Computed values

Within DFT-PBE, Mo₄Ag (No. 69) is found to have a DOS within ~0.2 eV of E_F of 0.653 states/eV per atom. The (001) face of magnesium dicarbide (No. 139) (16.9 Å thick film) was studied in HSE06@PBE, where its calculated min. direct gap equals 3.563 eV. Within r²SCAN+D3(BJ), a nanosheet of 2H-tantalum disulphide (1 layer thick) is found to have a work function φ of 6.1 eV. When TaS2 (P63/mmc) is measured, the work function is 5.6 eV. The (001) face of elemental silicon (H-capped slab of thickness 4.1 Å) was studied in DFT-PBEsol, where its calculated min. direct gap equals 2.413 eV. In the lab, bulk Si (Fd-3m) shows a smallest direct gap of 3.37 eV (0 K, at Gamma point).